At the PBEsol level, Co2NiAl [I4/mmm] shows a lattice constant a of 3.518 Å, a c-axis length of 7.070 Å, a ρ_calc of 7.725 g/cm³, a ⟨dNN⟩ of 2.488 Å, a shortest Ni nearest-neighbour distance of 2.488 Å and a maximum distance from Ni to its first-shell neighbors of 2.494 Å.

At the optB88-vdW level, ZrO2 [P42/nmc] (+3.6% biaxial strain in the (001) plane) (remark: without LO-TO splitting) shows a maximum zone-center phonon frequency (no LO-TO splitting) of 608 cm⁻¹. In experiments on unstrained ZrO2 (tetragonal, P42/nmc), the highest zone-centre phonon is 648 cm⁻¹ (powder, Raman spectroscopy).

According to RPBE, rock-salt NaF [Fm-3m] has a calculated energy band gap of 5.99 eV. In experiments on NaF (Fm-3m), the band gap is 11.6 eV (NaCl structure).

According to PBE+D3(BJ), ordered Mg0.25Zn0.75Se [Pmm2, No. 25] has an aggregate shear-wave velocity VS of 2.157 km s⁻¹ and a ΘD (elastic) of 249.0 K.

At the MACE-MPA-0 (machine-learned potential) level, Li2PbSn [P4/mmm, No. 123] (+1.5% uniaxial deformation along [110]) shows a lowest zone-center optical phonon frequency (negative if imaginary) of -27.36 cm⁻¹.

According to r²SCAN+D3(BJ), ordered GaSe0.5S0.5 [R3m, No. 160] has a hole conductivity effective mass (directional harmonic mean) of 0.393 m_e.

At the PBE level, K2Si4O9 (potassium tetrasilicate) [P-1, No. 2] (ε = -2.4% along [100], all other strain components zero) shows a calculated lowest direct bandgap of 4.843 eV.

According to PBEsol, Cu2CdSiSe4 [I-4, No. 82] ((001) plane strained biaxially by +2.4%) has an out-of-plane strain ε⊥ for the (001) orientation of -3.223 %.

According to PET-OMat-S (machine-learned potential), RbGaO2 [Fd-3m, No. 227] ((001) plane strained biaxially by -2%) has a strain energy of 2.351 meV per atom and an average in-plane stress (σxx + σyy)/2 (tensile > 0) of -1.002 GPa.

According to PBEsol, Cs2HgSe [Pm-3m, No. 221] has a mean atomic volume of 39.9 Å³/atom.

At the r²SCAN level, ordered Ta3Ge0.5Si0.5 [Pm-3, No. 200] shows a lattice constant a of 5.127 Å, a ρ_calc of 14.62 g/cm³, a ⟨dNN⟩ of 2.622 Å, a shortest Ge nearest-neighbour distance of 2.871 Å and a maximum distance from Ge to its first-shell neighbors of 2.871 Å.

According to r²SCAN, TaTiRe2 [P2/m, No. 10] has a near-Fermi-level density of states (DOS, window half-width ≈ 0.2 eV) of 0.489 states/eV per atom and a mean Fermi velocity ⟨vF⟩ of 5.363 10⁵ m/s.

According to r²SCAN+rVV10, Pd2Si (dipalladium silicide) [Pnnm, No. 58] has a near-Fermi-level density of states (DOS, window half-width ≈ 0.4 eV) of 0.410 states/eV per atom.

According to PBE, In2GaAlO4 [P-31m, No. 162] ((0001) plane strained biaxially by -0.5%) has an out-of-plane strain ε⊥ for the (0001) orientation of 0.105 %.

According to PBEsol, rhombohedral elemental antimony [R-3m, No. 166] ((11-20) plane strained biaxially by +0.75%) has a mean atomic volume of 29.9 Å³/atom. In the lab, unstrained Sb (R-3m) shows a volume of 30.21 Å³/atom (299 K, diffraction).

According to SevenNet-l3i5+D3(BJ) (machine-learned potential), trigonal tellurium (+2% uniaxial deformation along [1-100]) has a lowest zone-center optical phonon frequency (negative if imaginary) of 54.51 cm⁻¹.